Ga2AsP (Pca21), 2/2 superlattice
functional: r²SCAN+rVV10
volume: 21.2 Å³/atom

Cr8InGa (P4/n), 2/2 superlattice
functional: PET-OMat-S (machine-learned potential)
volume: 12.7 Å³/atom

Ni3HgAlGa (Pmmm), 1/1 superlattice
functional: r2SCAN meta-GGA
volume: 13.0 Å³/atom

ZrPdPtSiGe (C222), 1/1 superlattice
functional: BEEF-vdW
volume: 16.9 Å³/atom

In4SeS (R-3m), 2/2 superlattice
functional: HISS
volume: 26.3 Å³/atom

ZrNbMo2Ge2 (Pmn21)
functional: DFT (PBEsol)
volume: 16.4 Å³/atom

PdTeSe (P-3m1), 4/4 superlattice
functional: r²SCAN+D3(BJ)+SOC
volume: 22.1 Å³/atom

La2NiPtCu4 (Pc), 2/2 superlattice
functional: r2SCAN meta-GGA
volume: 18.8 Å³/atom

wolframite-type manganese molybdate
functional: r2SCAN meta-GGA
remark: not the ground state
volume: 11.3 Å³/atom
observed: MnMoO4 (C2/m): volume = 14.23 Å³/atom (diffraction)

SrCaGe2O6 (Pmma), 2 + 2 superlattice
functional: rigid-ion Morse (force field)
volume: 10.9 Å³/atom

Ru2Co2Cu2AlGa (P4mm), 2/2 superlattice
functional: HSE06 hybrid DFT
remark: doubtful: the cell isn't fully relaxed
volume: 12.9 Å³/atom

CuInSeS (Pmm2), 3/3 superlattice
functional: PET-MAD-S 1.6 (machine-learned potential)
volume: 22.8 Å³/atom